Computed values

crystal & symmetry & case & experimental value & functional & result \\
\hline
VMo & Pm$\bar{3}$m & - & - & DFT (PBEsol) & elastic constant C44 53.06 GPa; Poisson's ratio (Hill average) 0.360; longitudinal speed of sound in a polycrystal 6.288 km/s; transverse speed of sound in a polycrystal 2.944 km/s; elastic Debye temperature 409.8 K \\
Mn$_{4}$Fe$_{2}$Si$_{3}$Ge$_{3}$ & Imm2 & - & - & r2SCAN meta-GGA & magnetic moment 0.99 μB per atom \\
Sr$_{3}$MoO$_{6}$ & C2/m & with the lattice vectors of Ba$_{3}$MoO$_{6}$ & - & HSE06+BSE & binding energy of the lowest direct exciton 1.565 eV; energy of the lowest bright exciton 2.771 eV \\
AgInSe$_{2}$ & R$\bar{3}$m & -1.5% [1$\bar{1}$00] uniaxial strain & unstrained AgInSe2 (I-42d): volume 27.00 Å³/atom (diffraction) & PET-OMAD-S (machine-learned potential) & volume 21.6 Å³ per atom \\